Computed values

When Ag$_{4}$In$_{3}$Sn$_{3}$ intermetallic in P3m1 is calculated with r2SCAN meta-GGA, the DOS within ~0.2 eV of E$_{F}$ is 0.322 states/eV per atom.
We ran HSE06 hybrid DFT on Ca$_{4}$GeTe$_{2}$S$_{3}$ in C2 (ε_[100] = -0.8%, uniaxial) and found that its V/N is 26.6 Å³ per atom.
When LuGeTe$_{4}$ in Cmc2$_{1}$ (at p = 1.5 GPa) is calculated with r2SCAN+rVV10, the DOS within ~0.4 eV of E$_{F}$ is 0.378 states/eV per atom.
When CdHg2ZnS4 in Fmm2 is calculated with HSE06 hybrid DFT, the V/N is 24.3 Å³ per atom.
We ran PET-OMAD-S (machine-learned potential) on mercury zinc sulfide (Hg$_{2}$ZnS$_{3}$) in P$\bar{3}$m1 and found that its V/N is 18.7 Å³ per atom.
When 3C-SiC is calculated with AM05, the V/N is 10.3 Å³ per atom. Experimentally, it has a volume of 10.35 Å³/atom (diffraction).
When Mg$_{2}$OS in I$\bar{4}$2d is calculated with DFT (PBEsol), the enthalpy of formation is -1.99 eV atom⁻¹.
When copper indium selenide (CuInSe$_{2}$) in C2/m (ordered, space group P2/m, 50% unlike pairs) is calculated with PET-OMat-S (machine-learned potential), the V/N is 20.7 Å³ per atom. When CuInSe2 (I-42d) is measured, the volume is 24.29 Å³/atom (diffraction).
We ran DSH on C$_{6}$H$_{4}$Br$_{2}$O$_{2}$Se in Pc and found that its computed lowest direct band-gap energy E$_{dir}$ is 5.799 eV.
When MnAt$_{2}$ in C2/m is calculated with r2SCAN+D3(BJ), the electron effective mass m* is 0.75 m0.
When potassium strontium antimonide (KSrSb) in P4/nmm is calculated with r2SCAN meta-GGA, the strong optical absorption onset E$_{onset}$ at 10 μm⁻¹ is 2.218 eV, the reflectance at 589 nm is 27.59 %, the refractive index at 589 nm is 3.172, the extinction coefficient at 589 nm is 0.344, the refractive index at 193 nm is 0.786 and the extinction coefficient at 193 nm is 0.864.
We ran EAM (force field) on CoPt$_{2}$Cu$_{3}$ intermetallic in Pmmm and found that its bulk elastic modulus is 164 GPa.
We ran SevenNet-0 (machine-learned potential) on TlCrF6 in R-3 (-0.75% biaxial strain in the (0001) plane) and found that its strain energy is 0.105 meV/atom and its average in-plane stress (tensile positive) is -0.138 GPa.
When MgK$_{4}$AsP in R3m is calculated with r2SCAN meta-GGA, the computed lowest direct band-gap energy E$_{dir}$ is 0.921 eV.
When Li7TaO6 in R3 (+1.5% shear strain between [0001] and [11-20]) is calculated with DSH, the computed band-gap energy is 7.76 eV.
We ran HSE06 hybrid DFT on calcium iridium oxide (Ca$_{6}$IrO) in P$\bar{3}$1m and found that its isotropic shear modulus μ (Hill approximation) is 8.26 GPa, its E$_{VRH}$ is 22.08 GPa, its elastic stiffness constant C$_{11}$ is 39.04 GPa, its elastic stiffness constant C$_{12}$ is 11.21 GPa, its elastic stiffness constant C$_{13}$ is 7.52 GPa and its elastic stiffness constant C$_{33}$ is 79.60 GPa.
We ran optB86b-vdW on NbPdSi in Pnma (+2% uniaxial strain along [100]) and found that its DOS within ~0.4 eV of E$_{F}$ is 0.558 states/eV per atom.
We ran r2SCAN+D3(BJ) on C6H4ClN3 in P-1 (at 1.5 GPa) and found that its maximum first-shell N–neighbour separation r$_{max}$ is 1.395 Å and its volume change is -7.807 %.
We ran r2SCAN meta-GGA on lanthanum scandium aluminum oxide (La$_{2}$ScAlO$_{6}$) in R$\bar{3}$ and found that its median energy of optical transitions is 8.961 eV.
When calcium silver bismuth phosphide (Ca$_{3}$Ag$_{3}$BiP$_{2}$) in P$\bar{6}$ is calculated with DFT (PBEsol), the isotropic shear modulus μ (Hill approximation) is 37.29 GPa, the E$_{VRH}$ is 94.34 GPa, the elastic stiffness constant C$_{11}$ is 114.4 GPa, the elastic stiffness constant C$_{12}$ is 42.35 GPa, the elastic stiffness constant C$_{13}$ is 43.40 GPa and the elastic stiffness constant C$_{33}$ is 114.5 GPa.
When PbS in Amm2 is calculated with r2SCAN meta-GGA, the unit-cell edge length a is 4.120 Å, the b-axis lattice constant is 10.52 Å, the length of lattice vector c is 8.478 Å, the calculated density is 6.489 g/cm3 and the mean nearest-neighbour (NN) spacing is 2.742 Å. In experiments on PbS (rock salt, Fm-3m), the density is 7.6 g/cm³ (300 K).
When C11H17NSe3 in P1 is calculated with evGW@r2SCAN, the computed lowest direct band-gap energy E$_{dir}$ is 5.887 eV.
When lithium plutonium oxide (Li$_{3}$PuO$_{4}$) in I4/mmm is calculated with SevenNet-0 (machine-learned potential), the elastic stiffness constant C$_{44}$ is 57.50 GPa, the ν$_{H}$ is 0.237, the longitudinal sound velocity v$_{l}$ (polycrystalline) is 5.283 km s⁻¹, the polycrystalline shear wave velocity is 3.102 km s⁻¹ and the θ$_{D}$^el is 469.9 K.
When zirconium iron gallium carbide (Zr$_{2}$FeGaC) in P4/mmm is calculated with HSE06 hybrid DFT (remark: not the ground state), the lowest Γ-point phonon frequency excluding acoustic modes (imaginary reported as negative) is 114.7 1/cm.